Simulation summary

| compound | space group | system | functional | result | experiment |
|---|---|---|---|---|---|
| MoOBr4 | I4 | - | DFT (LDA) | E_form -1.47 eV atom⁻¹ | - |
| Al3Ru4Ti | Cmcm | - | MACE-MPA-0 (machine-learned potential) | E_form -0.71 eV atom⁻¹ | - |
| Au3Pd3Mn2 | Pmmm | - | DFT (r2SCAN) | volume 15.8 Å3/atom | - |
| MnPbIn2Cl6 | R-3 | - | r2SCANh | computed band gap Eg 3.37 eV | - |
| Zn6RhMn | Fm-3m | - | vdW-DF-C09 | density of states within about 0.2 eV of the Fermi energy 0.489 states/eV per atom; DOS spin polarization near EF -6.89 %; largest single-site spin moment (m_max) 2.611 Bohr magnetons | - |
| CaSnTeO6 | P312 | - | hybrid DFT (HSE06) | volume 13.5 Å3/atom | - |
| Fe2CaSi2 | I4/mmm | uniaxial strain ε = -1% along [001] | DFT-PBEsol | volume 14.8 Å3/atom | - |
| HgZnMg4As4 | P3m1 | uniaxial strain ε = -1.5% along [0001] | TPSS | optical transition energy (median) 2.939 eV; strain energy per atom 1.575 meV atom⁻¹; uniaxial stress σ (positive in tension) -1.279 GPa | - |
| C10H8Cl2F2N2Pt | P-1 | at 0.5 GPa | r2SCAN+D3(BJ) | softest optical mode frequency at q = 0 (negative if unstable) 62.72 cm-1 | - |
| VRh | P4/mmm | - | DFT-PBEsol | a 2.701 angstrom; unit-cell parameter c 3.617 angstrom; mass density 9.681 g cm⁻³; mean nearest-neighbour distance 2.630 angstrom | a = 2.749, c = 3.595 Å (diffraction) |
| SnSr2Ba2GeS8 | Pm | - | DFT (r2SCAN) | hole conductivity effective mass (directional harmonic mean) 0.669 m0 | - |
| HfZr3O8 | Pmm2 | - | DFT-PBEsol | effective mass of electrons 0.79 m0 | - |